DFT results

Re3N in P-6m2, hexagonal by DFT-r2SCAN (remark: not checked against measurements) => electron-phonon mass enhancement parameter λ 0.495, transport electron-phonon coupling constant λtr along a 0.533, transport electron-phonon coupling constant λtr along c 0.538, ωln (log-averaged phonon frequency) 24.1 meV
hexagonal HfRuP by RPBE (remark: not checked against measurements; the phonons aren't converged; the lattice has imaginary phonons at 295 K in one or more functionals) => electron-phonon mass enhancement parameter λ 2.09, transport electron-phonon coupling constant λtr along a 2.37, transport electron-phonon coupling constant λtr along c 2.05, ωln (log-averaged phonon frequency) 8.91 meV
dicopper antimonide in P4/nmm, tetragonal by DFT-PBEsol (remark: not checked against measurements) => electron-phonon mass enhancement parameter λ 0.318, transport electron-phonon coupling constant λtr along a 0.351, transport electron-phonon coupling constant λtr along c 0.309, ωln (log-averaged phonon frequency) 11.6 meV
Heusler Pd2ScAl in Fm-3m by DFT-r2SCAN (remark: not checked against measurements; the phonons aren't converged; the lattice has imaginary phonons at 295 K in one or more functionals) => electron-phonon mass enhancement parameter λ 0.561, transport EPC constant λtr 0.750, ωln (log-averaged phonon frequency) 8.62 meV
CaCu5-type YCu5 in P6/mmm, hexagonal by r2SCAN + spin-orbit coupling (remark: not checked against measurements) => electron-phonon mass enhancement parameter λ 0.245, transport electron-phonon coupling constant λtr along a 0.242, transport electron-phonon coupling constant λtr along c 0.293, ωln (log-averaged phonon frequency) 14.2 meV
L12 NbZn3 by r2SCAN + spin-orbit coupling (remark: not checked against measurements) => electron-phonon mass enhancement parameter λ 0.189, transport EPC constant λtr 0.227, ωln (log-averaged phonon frequency) 18.5 meV
L12 TaRh3 by r2SCAN + spin-orbit coupling (remark: not checked against measurements) => electron-phonon mass enhancement parameter λ 0.238, transport EPC constant λtr 0.240, ωln (log-averaged phonon frequency) 20.8 meV
SrAu5 in P6/mmm, hexagonal by DFT-PBEsol (remark: not checked against measurements) => electron-phonon mass enhancement parameter λ 0.335, transport electron-phonon coupling constant λtr along a 0.340, transport electron-phonon coupling constant λtr along c 0.328, ωln (log-averaged phonon frequency) 6.89 meV
L12 Zr3Al by r2SCAN + spin-orbit coupling (remark: not checked against measurements) => electron-phonon mass enhancement parameter λ 0.449, transport EPC constant λtr 0.445, ωln (log-averaged phonon frequency) 16.6 meV
B20 rhodium monosilicide by r2SCAN + spin-orbit coupling (remark: not checked against measurements) => electron-phonon mass enhancement parameter λ 0.122, transport EPC constant λtr 0.121, ωln (log-averaged phonon frequency) 24.1 meV
eta2-CuAl by RPBE (remark: not checked against measurements) => electron-phonon mass enhancement parameter λ 0.221, xx component of the transport electron-phonon coupling constant λtr (along a) 0.209, b-axis (yy) transport e-ph coupling constant λtr 0.206, zz component of the transport electron-phonon coupling constant λtr 0.226, ωln (log-averaged phonon frequency) 20.7 meV
half-Heusler MgPdSb by DFT-r2SCAN (remark: not checked against measurements) => electron-phonon mass enhancement parameter λ 0.357, transport EPC constant λtr 0.355, ωln (log-averaged phonon frequency) 13.3 meV
RuSb in Pnma, orthorhombic by DFT-r2SCAN (remark: not checked against measurements) => electron-phonon mass enhancement parameter λ 0.718, transport electron-phonon coupling constant λtr along a 0.965, λtr along the b axis 0.699, transport electron-phonon coupling constant λtr along c 0.913, ωln (log-averaged phonon frequency) 11.1 meV
Li2IrIn in F-43m, cubic by r2SCAN + spin-orbit coupling (remark: not checked against measurements) => electron-phonon mass enhancement parameter λ 0.281, transport EPC constant λtr 0.279, ωln (log-averaged phonon frequency) 11.6 meV
SrAg2Ge2 in I4/mmm, tetragonal by DFT-r2SCAN (remark: not checked against measurements) => electron-phonon mass enhancement parameter λ 0.359, transport electron-phonon coupling constant λtr along a 0.349, transport electron-phonon coupling constant λtr along c 0.326, ωln (log-averaged phonon frequency) 12.3 meV
LuNi2Si2 in I4/mmm by DFT-PBEsol (remark: not checked against measurements) => electron-phonon mass enhancement parameter λ 0.398, transport electron-phonon coupling constant λtr along a 0.438, transport electron-phonon coupling constant λtr along c 0.447, ωln (log-averaged phonon frequency) 19.7 meV
Sc2RuIn in P4/mmm, tetragonal by r2SCAN + spin-orbit coupling (remark: not checked against measurements) => electron-phonon mass enhancement parameter λ 0.208, transport electron-phonon coupling constant λtr along a 0.234, transport electron-phonon coupling constant λtr along c 0.221, ωln (log-averaged phonon frequency) 15.8 meV
B27 titanium monosilicide by DFT-r2SCAN (remark: not checked against measurements) => electron-phonon mass enhancement parameter λ 0.120, transport electron-phonon coupling constant λtr along a 0.120, λtr along the b axis 0.124, transport electron-phonon coupling constant λtr along c 0.119, ωln (log-averaged phonon frequency) 30.1 meV
hcp elemental lead by RPBE (remark: not checked against measurements; the phonons aren't converged; the lattice has imaginary phonons at 295 K in one or more functionals) => electron-phonon mass enhancement parameter λ 1.60, transport electron-phonon coupling constant λtr along a 1.40, transport electron-phonon coupling constant λtr along c 1.38, ωln (log-averaged phonon frequency) 4.33 meV; vs measured: Pb (Fm-3m): electron–phonon coupling constant 1.5
CrB-type VB in Cmcm by DFT-r2SCAN (remark: not checked against measurements) => electron-phonon mass enhancement parameter λ 0.201, transport electron-phonon coupling constant λtr along a 0.197, λtr along the b axis 0.205, transport electron-phonon coupling constant λtr along c 0.202, ωln (log-averaged phonon frequency) 42.6 meV
Li2AgIn in F-43m by DFT-PBEsol (remark: not checked against measurements) => electron-phonon mass enhancement parameter λ 0.382, transport EPC constant λtr 0.374, ωln (log-averaged phonon frequency) 12.1 meV
half-Heusler MgPtSb by r2SCAN + spin-orbit coupling (remark: not checked against measurements) => electron-phonon mass enhancement parameter λ 0.366, transport EPC constant λtr 0.361, ωln (log-averaged phonon frequency) 12.4 meV
D022 HfGa3 in I4/mmm by DFT-PBEsol (remark: not checked against measurements) => electron-phonon mass enhancement parameter λ 0.274, transport electron-phonon coupling constant λtr along a 0.294, transport electron-phonon coupling constant λtr along c 0.266, ωln (log-averaged phonon frequency) 14.6 meV
hexagonal Laves phase LuOs2 by RPBE (remark: not checked against measurements) => electron-phonon mass enhancement parameter λ 1.07, transport electron-phonon coupling constant λtr along a 1.06, transport electron-phonon coupling constant λtr along c 1.03, ωln (log-averaged phonon frequency) 11.2 meV; vs measured: electron–phonon coupling constant 0.59 (hexagonal Laves C14, MgZn2-type, by McMillan's formula, heat capacity with McMillan inversion)